Formula	Space group	Case	Method	Remark	Result	lab value
Fe2OSe	P4/mmm	-	DFT-LDA	not the ground state	volume 12.3 Å³/atom	-
6H-silicon carbide	-	initial symmetry P63mc, configuration 1	non-SCC DFTB (tight binding)	-	volume 10.5 Å³/atom	volume 10.36 Å³/atom (6-layer polytype, diffraction)
TiSn3S8	R-3m	-	r2SCAN meta-GGA	-	formation energy -0.70 eV/atom	-
copper gallium telluride	I4_1/amd	-	DFT (PBE)	-	density of states within about 0.2 eV of the Fermi level 0.574 states/eV per atom; energy relative to the I-42d structure 171.8 meV/atom	-
Ruddlesden-Popper barium orthoplumbate	-	-	DFT (PBE)	without LO-TO splitting	highest zone-center phonon 514 cm-1	-
ordered In0.75Ga0.25Se0.75S0.25	-	2D slab, strained +1.2% along both in-plane axes	DFT (PBE)	doubtful	hole mass (harmonic mean over directions) 3.277 m_e	-
ScCu2InO4	P-3m1	-	WC	doubtful	hole mass (harmonic mean over directions) 2.136 m_e	-
GeSi5	C2/m	-4.5% uniaxial strain along [010], other dimensions held	r2SCAN meta-GGA	doubtful: the gap is so narrow that the bands may be crossed or inverted	calculated smallest direct gap 0.482 eV	-
Ti2ZrSnO8	I-4	-1.2% uniaxial deformation along [001]	rigid-ion Morse (force field)	-	energy relative to the unstrained cell 0.982 meV/atom; uniaxial stress, positive in tension -2.468 GPa	-
LiCa3MgB3N6	R-3m	+3.6% biaxial strain in (0001), no Poisson relaxation	BLYP	-	energy relative to the unstrained cell 20.83 meV/atom; mean in-plane stress, positive in tension 6.684 GPa	-
Al3SbAs2	I-4m2	-	PBE+D3(BJ)	-	formation energy -0.28 eV/atom	-
Cd3In2GeO8	Cm	+2.25% biaxial strain in the (001) plane, other dimensions held	PW91	-	calculated band gap 0.15 eV	-
bct tin	I4/mmm	-1.2% uniaxial deformation along [100]	GFN1-xTB (tight binding)	-	volume 19.9 Å³/atom	unstrained Sn (I4/mmm): volume 29.51 Å³/atom (diffraction)
CuAu-I ordered InGaAs2	P-4m2	at 4.5 GPa	revTPSS	-	calculated band gap 0.35 eV	Ga0.5In0.5As (alloy): band gap 0.8 eV (polycrystal, 100 K, direct, n = 5e16 to 2.5e18 cm-3, photoconductivity)
GaAlNP	Pmm2	-	BLYP	doubtful: it includes the strain energy of another functional's geometry	formation energy -0.55 eV/atom	-
InB3N4	P3m1	-	DFT (PBE)	-	density of states within about 0.2 eV of the Fermi level 0.137 states/eV per atom; shear modulus (Hill average) 140.2 GPa; Young's modulus (Hill average) 353.4 GPa; elastic constant C11 399.0 GPa; elastic constant C12 100.7 GPa; elastic constant C13 175.7 GPa	-
TaWSe4	P-6m2	-0.75% uniaxial deformation along [11-20]	PBE+D3(BJ)	-	mean transverse strain 0.185 %	-
L10 iron palladium	P4/mmm	at 5 GPa	PET-OMat-S (machine-learned potential)	-	lowest optical phonon at the zone centre (negative if imaginary) 206.0 cm⁻¹	-
titanium mononitride	-	-1.5% equibiaxial strain in (001)	DFT-LDA	-	volume 8.9 Å³/atom	unstrained TiN (Fm-3m): volume 9.49 Å³/atom (diffraction)
HfZrN2	P4/mmm	+2% biaxial strain in the (100) plane	DFT (PBEsol)	-	lattice constant c 4.616 Å; density 10.41 g/cm³; mean distance to the nearest neighbour 2.268 Å; shortest distance from N to its first shell of neighbours 2.268 Å; longest distance from N to its first shell of neighbours 2.308 Å; strain normal to the (100) plane -1.304 %	-
Ge3SiO8	C2/m	-	DFT (PBEsol)	-	hole mass (harmonic mean over directions) 1.274 m_e	-
Au3Cu5Sb8	P-3m1	-	PW91	-	density of states within about 0.4 eV of the Fermi level 0.426 states/eV per atom	-
Bi2RuFeO6	Pmm2	+1% equibiaxial strain in (100)	DFT-LDA	doubtful	density of states within about 0.2 eV of the Fermi level 0.455 states/eV per atom; spin polarisation near the Fermi level -48.94 %; largest spin moment on one atom 3.507 μB	-
Cu3Au-type PaIr3	-	+1.2% equibiaxial strain in (001)	WC	-	density of states within about 0.2 eV of the Fermi level 0.493 states/eV per atom; mean Fermi velocity 6.075 10⁵ m/s	-